{"compound": "ordered Zr2Si0.75Ge0.25", "space_group": "P422", "method": "HSE06", "wavenumber of the lowest-lying optical phonon at the Brillouin zone centre (negative if imaginary) [1/cm]": 139.4}
{"compound": "β-V2O5", "space_group": "P21/m", "system": "+2.4% uniaxial strain along [100]", "method": "r²SCAN+D3(BJ)", "wavenumber of the lowest-lying optical phonon at the Brillouin zone centre (negative if imaginary) [1/cm]": 88.67}
{"compound": "Nb", "space_group": "Fddd", "system": "+1.5% biaxial strain in the (010) plane", "method": "PBEsol", "wavenumber of the lowest-lying optical phonon at the Brillouin zone centre (negative if imaginary) [1/cm]": 55.05}
{"compound": "ordered In0.5Al0.5N", "space_group": "R3m", "system": "(10-10)-plane biaxial strain: +1.6%", "method": "PBEsol", "wavenumber of the lowest-lying optical phonon at the Brillouin zone centre (negative if imaginary) [1/cm]": 137.5, "κl,avg (300 K) [W m-1 K-1]": 72.16, "lattice thermal conductivity κ⊥ (normal to c) at 300 K [W m-1 K-1]": 80.48, "lattice thermal conductivity parallel to c (300 K) [W m-1 K-1]": 55.52, "lattice thermal conductivity (κxx + κyy + κzz)/3 at 300 K with one isotope per element [W m-1 K-1]": 72.84}
{"compound": "MgSiO3", "space_group": "P2_1/m", "experimental value": "MgSiO3 (Pbca): electronic permittivity 2.66 (along c, 60 K, polarised infrared reflectance); MgSiO3 (phase not stated): refractive index 1.65 (at 589 nm)", "method": "LDA", "wavenumber of the lowest-lying optical phonon at the Brillouin zone centre (negative if imaginary) [1/cm]": 105.8, "mean electronic dielectric constant ε∞": 2.780, "directionally averaged long-wavelength refractive index": 1.667}
{"compound": "monoclinic wolframite-type WCuO4", "system": "(010)-plane biaxial strain: +3%", "method": "HSE06", "remark": "not the ground state", "wavenumber of the lowest-lying optical phonon at the Brillouin zone centre (negative if imaginary) [1/cm]": 69.53}
{"compound": "Ca2SiO4", "space_group": "Fddd", "experimental value": "Ca2SiO4 (larnite): refractive index 1.715 (at 589 nm, single tabulated value)", "method": "r²SCAN+D4", "wavenumber of the lowest-lying optical phonon at the Brillouin zone centre (negative if imaginary) [1/cm]": 112.9, "mean electronic dielectric constant ε∞": 2.943, "directionally averaged long-wavelength refractive index": 1.716}
{"compound": "ordered AgInSe1.5S0.5", "space_group": "Pm", "method": "PBEsol", "wavenumber of the lowest-lying optical phonon at the Brillouin zone centre (negative if imaginary) [1/cm]": 19.91}